Calculated properties

Within r2SCAN meta-GGA, RbTl2AsF6 in No. 225 (in the unit cell of Cs2RbAsF6) is found to have a calculated band gap of 2.78 eV.
Ir12Co2Ni in I4/m was studied in vdW-DF-cx, where its calculated band gap equals 0.00 eV.
RhRu2Fe in No. 119 was studied in DFT (PBEsol) (remark: not the ground state), where its calculated band gap equals 0.00 eV.
Within PBE0, HfZrMg2N4 in No. 10 is found to have a calculated band gap of 2.79 eV.
Within GW (G0W0 from r2SCAN), Nb3TaGa4O16 in No. 5 (-3.6% strain along [001], no Poisson relaxation) is found to have a calculated band gap of 5.03 eV.
Within r2SCAN meta-GGA, Al2Ag3Sr in No. 191 (under uniaxial strain of -1.5% in the [0001] direction) is found to have a calculated band gap of 0.00 eV.
Within r2SCAN meta-GGA, ZnHgSSe in No. 186 is found to have a calculated band gap of 0.62 eV.
ZnN6 in No. 5 (pressure: 4 GPa) was studied in HSE06 hybrid DFT, where its calculated band gap equals 4.11 eV.
RuTiBa4O8 in No. 65 (-1.5% strain along [010], no Poisson relaxation) was studied in HSE06 hybrid DFT, where its calculated band gap equals 1.73 eV.
Within PBEsol+SOC, IrSnSr2O6 in No. 12 is found to have a calculated band gap of 0.00 eV.
Cd6Hg2S7Se in No. 156 was studied in HSE06 hybrid DFT, where its calculated band gap equals 1.29 eV.
TiMo2 in P63/mmc was studied in HSE06 hybrid DFT, where its calculated band gap equals 0.00 eV.
Within r2SCAN+D3(BJ), ZrHf4S9Te in No. 156 (+0.5% (0001) biaxial strain) is found to have a calculated band gap of 0.00 eV.
Y4Te3S4 in No. 12 was studied in M06-HF, where its calculated band gap equals 7.05 eV.
Within GLLB-SC, tetragonal InAgS2 (+2.25% (001) biaxial strain) is found to have a calculated band gap of 1.48 eV. Measurements on unstrained InAgS2 (I-42d) find a band gap of 1.87 eV (300 K).
InSb2Se in No. 2 was studied in HSE12s, where its calculated band gap equals 0.00 eV.
Within rVV10, C5H10N2Te2 in No. 15 is found to have a calculated band gap of 1.14 eV.
NbHfCSi in No. 160 was studied in rev-vdW-DF2, where its calculated band gap equals 0.00 eV.
Within DFT-LDA, ordered Ga0.5Al0.5As in No. 186 is found to have a calculated band gap of 0.00 eV.
In3PAs2 in No. 123 was studied in HSE06 hybrid DFT, where its calculated band gap equals 0.00 eV. When In3PAs2 (alloy, F-43m) is measured, the band gap is 0.7 eV (0 K, transmission edge and photoluminescence).
Within HSE06 hybrid DFT, Sr2PtO4 in Cmmm is found to have a calculated band gap of 2.56 eV.
Cd5BeS4Te2 in No. 156 was studied in HSE06 hybrid DFT, where its calculated band gap equals 0.69 eV.
Within DD-r2SCANH, BaAs2O6 in No. 15 is found to have a calculated band gap of 6.57 eV.
PdPbSe2O6 in No. 15 (in the unit cell of BaPdSe2O6) was studied in WC, where its calculated band gap equals 1.26 eV.